DFT results

Task: estimate the PBE result for rock-salt tantalum carbide (Fm-3m) (-2% strain applied along the [111] axis).
Answer: unit-cell edge length a 4.465 Å, calculated density 14.40 g/cm^3, average nearest-neighbour interatomic distance 2.233 Å, shortest Ta–neighbor distance in the first coordination shell 2.233 Å, maximum first-shell Ta–neighbour separation r_max 2.233 Å and avg. transverse strain εT 0.581 %
In experiments on unstrained TaC (Fm-3m), the density is 14.3 g/cm³ (298 K). In experiments on unstrained TaC (cubic, Fm-3m), a = 4.455 Å.

Q: What does PBEsol give for CoVGe (P6_3/mmc) (same cell size and shape as MnCoGe)?
A: The net magnetization is 0.00 μB per atom.

Task: estimate the HSE03 result for cubic perovskite sodium antimonate.
Answer: theoretical energy band gap 0.87 eV
As measured, NaSbO3 (ilmenite, R-3) has a band gap of 3.6 eV.

Task: estimate the PBE result for VTiGe2 (Pmmm) (at 4.5 gigapascals).
Answer: cell volume per atom 14.9 Å3/atom

Task: estimate the GFN1-xTB (tight binding) result for ordered W0.75Mo0.25Se2 (P-6m2) (-3% (0001) biaxial strain, out-of-plane dimension fixed).
Answer: effective mass of electrons 0.58 m_e

Task: estimate the PBEsol result for ordered Hf0.5Ti0.5Si (P2_1/m) (remark: doubtful: it includes the strain energy of another functional's geometry).
Answer: ΔEf -0.85 eV atom⁻¹

Task: estimate the PBE result for silicon carbide (R-3m) (under uniaxial strain of +1.6% in the [11-20] direction, other dimensions fixed).
Answer: theoretical minimum vertical band gap 1.855 eV
Measurements on unstrained SiC (3C, F-43m) find a smallest direct gap of 5.8 eV (X5v-X1c critical point transition, assigned with band calculation, reflectivity).

Q: What does PBEsol give for Cu2Ru (Fm-3m)?
A: The largest local magnetic moment (spin contribution) is 1.343 μ_B.

Q: What does optB88-vdW give for MnVB2 (Amm2)?
A: The electronic DOS in a window of about ±0.2 eV centered on the Fermi energy is 0.700 states/eV per atom, the avg. Fermi velocity vF is 2.645 10⁵ m/s, the spin polarization around the Fermi energy is 33.02 % and the largest local magnetic moment (spin contribution) is 1.334 μ_B.

Task: estimate the PW91 result for gallium phosphide (-1% strain applied along the [110] axis).
Answer: effective mass of electrons 0.31 m_e
Measurements on GaP (F-43m) find an electron mass of 0.25 m_e (n-type, cyclotron mass, B along [100], pulsed-field cyclotron resonance).

Task: estimate the PET-OMat-S (machine-learned potential) result for ordered Ge1.5Si1.5N4 (R3).
Answer: bulk modulus B 217 GPa

Task: estimate the rev-vdW-DF2 result for WReTe4 (P-6m2).
Answer: calculated density 9.485 g/cm^3, average nearest-neighbour interatomic distance 2.720 Å, unit-cell edge length a 3.600 Å, lattice parameter c 13.73 Å and average Te-site bond length (3 nearest neighbors) 2.720 Å

Task: estimate the PBEsol result for FeNiP2Br2 (Pm) (-1.2% biaxial strain in the (001) plane).
Answer: unit-cell edge length a 5.211 Å, cell length b 3.346 Å, lattice parameter c 5.646 Å, calculated density 5.677 g/cm^3, average nearest-neighbour interatomic distance 2.254 Å and shortest P–neighbor distance in the first coordination shell 2.146 Å

Task: estimate the r2SCAN result for ZnPbO2 (P4mm).
Answer: ΔEf -1.22 eV atom⁻¹

Q: What does GW (G₀W₀@PBEsol) give for InGaP2 (P3m1)?
A: The theoretical minimum vertical band gap is 1.352 eV.
In experiments on Ga0.5In0.5P (alloy, F-43m), the band gap is 1.9 eV (298 K, direct, disordered, lattice-matched to GaAs, spectroscopic ellipsometry).

Q: What does r²SCAN+D3(BJ) give for SnAgAu2 (Amm2) (+4.5% strain applied along the [001] axis)?
A: The electronic DOS in a window of about ±0.2 eV centered on the Fermi energy is 0.258 states/eV per atom and the tension-positive uniaxial stress is 0.974 GPa.

Task: estimate the PBEsol result for manganese selenide (P6_3/mmc) (+1.5% (10-10) biaxial strain, out-of-plane dimension fixed).
Answer: net magnetization 0.00 μB per atom

Task: estimate the PBEsol result for Co3NiSi8 (R-3m) (at 7.5 gigapascals).
Answer: electronic DOS in a window of about ±0.4 eV centered on the Fermi energy 0.258 states/eV per atom

Task: estimate the LDA result for cubic lead hafnate (Pm-3m).
Answer: cell volume per atom 13.6 Å3/atom
When PbHfO3 (Pbam) is measured, the volume is 14.12 Å³/atom (diffraction).

Task: estimate the PBE result for CuInBr4 (R-3m) (remark: doubtful: it includes the strain energy of another functional's geometry).
Answer: ΔEf -0.48 eV atom⁻¹

Task: estimate the PET-MAD-S 1.6 (machine-learned potential) result for ordered W0.5Mo0.5Si2 (C2/m) (-1.5% strain applied along the [001] axis).
Answer: elastic strain energy 2.899 meV/atom and tension-positive uniaxial stress -4.888 GPa

Q: What does SCAN give for Ni6CoMn (P4/mmm)?
A: The net magnetization is 1.24 μB per atom.

Q: What does PBEsol give for CuSbC2O6 (R-3) (at 1.5 gigapascals)?
A: The ΔV/V0 is -1.611 %.

Q: What does PBEsol give for Ti2Ni2AlSb (R3m) (-1.6% biaxial strain in the (0001) plane)?
A: The cell volume per atom is 15.6 Å3/atom.